| Crystal | Symmetry | System | measured | Method | Remark | Result |
|---|---|---|---|---|---|---|
| Ba₂PI | R-3m, No. 166 | - | - | DFT-LDA | - | hole effective mass m_h* harmonically averaged over directions 1.028 m_0; isotropic shear modulus μ (Hill approximation) 16.93 GPa; Young's modulus E in the Hill approximation 43.19 GPa; elastic stiffness coefficient c11 56.83 GPa; elastic stiffness coefficient c12 18.28 GPa |
| β-Li3N | P63/mmc | - | - | DFT (PBE) | - | hole effective mass m_h* harmonically averaged over directions 1.075 m_0 |
| cubic BAs | F-43m, No. 216 | - | - | PBE+D3(BJ) | - | hole effective mass m_h* harmonically averaged over directions 0.234 m_0 |
| Li3Sb | Fm-3m | +5.4% shear strain between [001] and [110] | - | GLLB-SC | - | hole effective mass m_h* harmonically averaged over directions 0.325 m_0 |
| antifluorite K₂Se | Fm-3m, No. 225 | in the unit cell of K₂S | - | DFT (PBEsol) | doubtful | hole effective mass m_h* harmonically averaged over directions 2.487 m_0 |
| zinc blende BP | - | +0.75% isotropic strain within the (110) plane | unstrained BP (F-43m): shear modulus = 157 GPa (polycrystal, derived from nanoindentation modulus and X-ray bulk modulus), Young's modulus = 362 GPa (polycrystal, nanoindentation) | DFT (PBEsol) | - | hole effective mass m_h* harmonically averaged over directions 0.279 m_0; isotropic shear modulus μ (Hill approximation) 160.3 GPa; Young's modulus E in the Hill approximation 361.2 GPa; strain energy E_s 1.730 meV/atom; average in-plane stress (tensile positive) 3.221 GPa |
| Al₂PSb | P-4m2, No. 115 | under uniaxial strain of +1.5% in the [001] direction | - | DFT (PBEsol) | - | hole effective mass m_h* harmonically averaged over directions 0.231 m_0; isotropic shear modulus μ (Hill approximation) 35.94 GPa; Young's modulus E in the Hill approximation 91.25 GPa; elastic stiffness coefficient c11 123.3 GPa; elastic stiffness coefficient c12 26.34 GPa |
| moissanite-6H (SiC) | - | under uniaxial strain of -1.5% in the [0001] direction | SiC (6H, P63mc): hole mass = 1 m_e (p-type, Hall measurements) | PBE+D3(BJ) | - | hole effective mass m_h* harmonically averaged over directions 0.519 m_0; strain energy E_s 4.335 meV/atom; uniaxial normal stress (compression negative) -8.291 GPa |
| zinc blende AlP | F-43m, No. 216 | - | - | DFT (PBEsol) | - | hole effective mass m_h* harmonically averaged over directions 0.344 m_0 |
| AlB₂N₃ | I-4m2, No. 119 | +1% biaxial strain in (100), no Poisson relaxation | - | PBEsol+D3(BJ) | doubtful | hole effective mass m_h* harmonically averaged over directions 0.787 m_0 |
| CdTe | - | +1.5% isotropic strain within the (001) plane | unstrained CdTe (zincblende, F-43m): hole mass = 0.66 m_e | RPBE | - | hole effective mass m_h* harmonically averaged over directions 0.155 m_0 |
| AlGa₂P₃ | I-4m2, No. 119 | - | - | DFT (PBEsol) | - | hole effective mass m_h* harmonically averaged over directions 0.252 m_0 |
| zinc-blende GaAs | F-43m | - | hole mass = 0.45 m_e (zincblende) | DFT (PBE) | - | hole effective mass m_h* harmonically averaged over directions 0.074 m_0 |
| reidite (ZrSiO₄) | - | - | - | SCAN | - | hole effective mass m_h* harmonically averaged over directions 1.509 m_0 |
| AlInN₂ | R-3m, No. 166 | - | - | DFT (PBE) | - | hole effective mass m_h* harmonically averaged over directions 0.691 m_0 |
| Mg₄H₃F₅ | Imm2, No. 44 | - | - | DFT (PBEsol) | - | hole effective mass m_h* harmonically averaged over directions 1.473 m_0; isotropic shear modulus μ (Hill approximation) 42.68 GPa; Young's modulus E in the Hill approximation 108.2 GPa; maximum zone-centre vibrational frequency of the computational cell 1408 cm⁻¹; mixing energy relative to MgF₂ and MgH₂ in the P42/mnm structure 20.42 meV/atom; Poisson's ratio (Voigt–Reuss–Hill average) 0.268 |